Within isotropic Eliashberg theory in PBEsol, cubic intermetallic TaTc (Pm-3m, #221) is found to have an isotropic Eliashberg Tc of 0.0 K.
Ti6PdSb (Pm-3) was studied in isotropic Eliashberg theory in PBEsol, where its isotropic Eliashberg Tc equals 1.8 K.
cubic Sc3BSb (Pm-3m, #221) was studied in isotropic Eliashberg theory in PBEsol, where its isotropic Eliashberg Tc equals 0.0 K.
tetragonal intermetallic La2YTh (P4/mmm, #123) was studied in isotropic Eliashberg theory in PBEsol, where its isotropic Eliashberg Tc equals 7.2 K.
Within isotropic Eliashberg theory in PBEsol, cubic intermetallic LiTi2Mo (Fm-3m, #225) is found to have an isotropic Eliashberg Tc of 0.5 K.
Within isotropic Eliashberg theory in PBEsol, orthorhombic intermetallic AcTc4Sn2 (Cmmm, #65) is found to have an isotropic Eliashberg Tc of 0.0 K.
Ra2Pt (R-3m) was studied in isotropic Eliashberg theory in PBEsol, where its isotropic Eliashberg Tc equals 0.0 K.
tetragonal SrCd3Ge (strontium cadmium germanide) (I4mm, #107) was studied in isotropic Eliashberg theory in PBEsol, where its isotropic Eliashberg Tc equals 0.0 K.
Within isotropic Eliashberg theory in PBEsol, LiRh6Si4 (P-6m2) is found to have an isotropic Eliashberg Tc of 0.0 K.
Within isotropic Eliashberg theory in PBEsol, tetragonal ThRh2Ge2 (thorium rhodium germanide) (I4/mmm, #139) is found to have an isotropic Eliashberg Tc of 0.2 K.
trigonal LiCePd2P2 (lithium cerium palladium phosphide) (P-3m1, #164) was studied in isotropic Eliashberg theory in PBEsol, where its isotropic Eliashberg Tc equals 0.8 K.
hexagonal intermetallic Pt2NbAl (P6_3/mmc, #194) was studied in isotropic Eliashberg theory in PBEsol, where its isotropic Eliashberg Tc equals 1.3 K.
Ti5ON4 (R-3m) was studied in isotropic Eliashberg theory in PBEsol, where its isotropic Eliashberg Tc equals 20.5 K.
Experimentally, Nb3Pb (Pm-3n) has a superconducting temperature of 8 K (A15). A15 Nb3Pb was studied in isotropic Eliashberg theory in PBEsol, where its isotropic Eliashberg Tc equals 26.2 K.
Within isotropic Eliashberg theory in PBEsol, trigonal AcTh2BiSb2 (actinium thorium bismuth antimonide) (P-3m1, #164) is found to have an isotropic Eliashberg Tc of 0.0 K.
tetragonal Zr2Nb3Se (zirconium niobium selenide) (P4/nmm, #129) was studied in isotropic Eliashberg theory in PBEsol, where its isotropic Eliashberg Tc equals 9.5 K.
rhombohedral LiGe2P2 (R-3m, #166) was studied in isotropic Eliashberg theory in PBEsol, where its isotropic Eliashberg Tc equals 1.3 K.
cubic SrIrP (strontium iridium phosphide) (P2_13, #198) was studied in isotropic Eliashberg theory in PBEsol, where its isotropic Eliashberg Tc equals 0.0 K.
Measurements on RhBe2 (phase not stated) find a superconducting temperature of 1.37 K. Within isotropic Eliashberg theory in PBEsol, tetragonal intermetallic RhBe2 (I4/mmm, #139) is found to have an isotropic Eliashberg Tc of 0.2 K.
orthorhombic intermetallic Ra2Pd2Ag (Immm, #71) was studied in isotropic Eliashberg theory in PBEsol, where its isotropic Eliashberg Tc equals 0.0 K.
Within isotropic Eliashberg theory in PBEsol, BaAgAu (P-6m2) is found to have an isotropic Eliashberg Tc of 0.0 K.
Measurements on LuIn3 (Pm-3m) find a superconducting temperature of 0.24 K. Within isotropic Eliashberg theory in PBEsol, cubic intermetallic LuIn3 (Pm-3m, #221) is found to have an isotropic Eliashberg Tc of 0.4 K.
Experimentally, CuTeSe (phase not stated) has a superconducting temperature of 2 K. CuTeSe (Pmn21) was studied in isotropic Eliashberg theory in PBEsol, where its isotropic Eliashberg Tc equals 1.6 K.
Within isotropic Eliashberg theory in PBEsol, cubic intermetallic TiZn7 (Fm-3m, #225) is found to have an isotropic Eliashberg Tc of 0.6 K.